rhombohedral Al5As4In2P3 [R3m, no. 160] by PBEsol => lowest optical phonon at the zone centre (negative if imaginary) 35.63 cm⁻¹, mean electronic relative permittivity 9.757, long-wavelength refractive index (mean over directions) 3.124
FeB-type titanium monosilicide [Pnma, no. 62], +0.5% (001) biaxial strain by SevenNet-l3i5 (machine-learned potential) => lowest optical phonon at the zone centre (negative if imaginary) 157.3 cm⁻¹
Hg4Zn2S3Se3 [P3m1], -1.5% biaxial strain in the (0001) plane by PBEsol => lowest optical phonon at the zone centre (negative if imaginary) 16.51 cm⁻¹
beta-beryllium oxide, +4.5% (110) biaxial strain, out-of-plane dimension fixed by r2SCAN => lowest optical phonon at the zone centre (negative if imaginary) 206.8 cm⁻¹, mean electronic relative permittivity 2.904, long-wavelength refractive index (mean over directions) 1.704 [measured: unstrained BeO (P63mc): refractive index = 1.71 (average index); unstrained BeO (alpha, P63mc): electronic permittivity = 3 (300 K, approximate)]
tetragonal Hf2Mg2Pd [I4/mmm, no. 139] by PET-OMAD-S (machine-learned potential) => lowest optical phonon at the zone centre (negative if imaginary) 66.79 cm⁻¹
MgZrRu4 [F-43m], +1% biaxial strain in the (001) plane by HSE06 => lowest optical phonon at the zone centre (negative if imaginary) -37.08 cm⁻¹
TaNbCo6Al4 [I4/mmm], -2.25% biaxial strain in the (001) plane by MACE-MPA-0 (machine-learned potential) => lowest optical phonon at the zone centre (negative if imaginary) 89.77 cm⁻¹
tetragonal HgNa2S4Si [I-42m, no. 121], ε = -4.5% along [110], all other strain components zero by PBEsol => lowest optical phonon at the zone centre (negative if imaginary) 32.84 cm⁻¹
orthorhombic AgCNS [Pnnm, no. 58] by HSE06 => lowest optical phonon at the zone centre (negative if imaginary) 17.43 cm⁻¹
orthorhombic CuIr2Y2 [Immm, no. 71], ε = -4.5% along [010], all other strain components zero by r2SCAN => lowest optical phonon at the zone centre (negative if imaginary) 92.87 cm⁻¹
Ag2NaInBr4 [P2/m], on the lattice of K2NaInBr4 by HSE06 => lowest optical phonon at the zone centre (negative if imaginary) -63.17 cm⁻¹
Ag3NbS4 [P-43m] by r2SCAN => lowest optical phonon at the zone centre (negative if imaginary) 42.49 cm⁻¹
YAg2Zn2 [I4/mmm], +2.4% biaxial strain in the (110) plane by HSE06 => lowest optical phonon at the zone centre (negative if imaginary) 81.09 cm⁻¹
MgIn2SiN4 [I-42m] by r2SCAN => lowest optical phonon at the zone centre (negative if imaginary) 147.5 cm⁻¹, mean electronic relative permittivity 5.495, long-wavelength refractive index (mean over directions) 2.344
orthorhombic CSn7 [Pmm2, no. 25], +0.75% strain applied along the [001] axis by HSE06 => lowest optical phonon at the zone centre (negative if imaginary) 37.56 cm⁻¹
Cu2AgAu [P2/m], on the lattice of Pd2AgAu by r2SCAN => lowest optical phonon at the zone centre (negative if imaginary) 20.71 cm⁻¹
HfTaTi2N2 [Pm] by PET-MAD-S 1.6 (machine-learned potential) => lowest optical phonon at the zone centre (negative if imaginary) 110.0 cm⁻¹
orthorhombic lead(II,IV) oxide [Pbam, no. 55] by r2SCAN => lowest optical phonon at the zone centre (negative if imaginary) 31.51 cm⁻¹
SiGe [Fmmm], at 2 GPa by GFN1-xTB (tight binding) => lowest optical phonon at the zone centre (negative if imaginary) 79.10 cm⁻¹
tetragonal lanthanum tantalate [I4_1/a, no. 88], P = 1.5 GPa by r²SCAN+D3(BJ)-ATM => lowest optical phonon at the zone centre (negative if imaginary) 62.78 cm⁻¹, mean electronic relative permittivity 4.195, long-wavelength refractive index (mean over directions) 2.048, birefringence (extraordinary less ordinary index) -0.034 [measured: LaTaO4 (monoclinic P21/c) at ambient pressure: electronic permittivity = 4.63 (ceramic, 300 K, infrared reflectivity fit)]
cubic InMg2Sr [F-43m, no. 216] by vdW-DF3-opt2 => lowest optical phonon at the zone centre (negative if imaginary) 107.6 cm⁻¹
monoclinic Na2SbSe4Y [P2/m, no. 10] by r2SCAN => lowest optical phonon at the zone centre (negative if imaginary) 35.92 cm⁻¹, mean electronic relative permittivity 7.502, long-wavelength refractive index (mean over directions) 2.739
NaMnCl3 [R-3], +3% biaxial strain in the (11-20) plane, other dimensions held by SevenNet-l3i5 (machine-learned potential) => lowest optical phonon at the zone centre (negative if imaginary) 70.28 cm⁻¹
Ca2ZnTe2S [Immm] by BEEF-vdW => lowest optical phonon at the zone centre (negative if imaginary) -116.5 cm⁻¹
tetragonal cadmium diarsenide [I4_122, no. 98], -1% (001) biaxial strain by PBEsol => lowest optical phonon at the zone centre (negative if imaginary) 49.87 cm⁻¹, mean lattice thermal conductivity at 300 K 2.979 W/(m K), lattice thermal conductivity across the c axis at 300 K 2.146 W/(m K), lattice thermal conductivity along the c axis at 300 K 4.645 W/(m K), mean lattice thermal conductivity at 300 K with a single isotope of each element 2.995 W/(m K)
orthorhombic Ag2K2Se4Ti [C222, no. 21] by MACE-MPA-0 (machine-learned potential) => lowest optical phonon at the zone centre (negative if imaginary) 19.53 cm⁻¹
rhombohedral CsH2KPd [R3m, no. 160] by PBEsol => lowest optical phonon at the zone centre (negative if imaginary) 57.61 cm⁻¹
wurtzite cadmium telluride, -0.5% strain applied along the [0001] axis by sX-LDA => lowest optical phonon at the zone centre (negative if imaginary) 28.90 cm⁻¹
cubic nickel [Pm-3n, no. 223] by PET-OMat-S (machine-learned potential) => lowest optical phonon at the zone centre (negative if imaginary) 82.25 cm⁻¹
rhombohedral NSnZr2 [R-3m, no. 166] by HSE06 => lowest optical phonon at the zone centre (negative if imaginary) 88.07 cm⁻¹
trigonal HfSSe5Sn2 [P3m1, no. 156] by rVV10 => lowest optical phonon at the zone centre (negative if imaginary) 17.94 cm⁻¹
CsCl-type rhodium aluminide, -1% (110) biaxial strain by HSE06 => lowest optical phonon at the zone centre (negative if imaginary) 279.8 cm⁻¹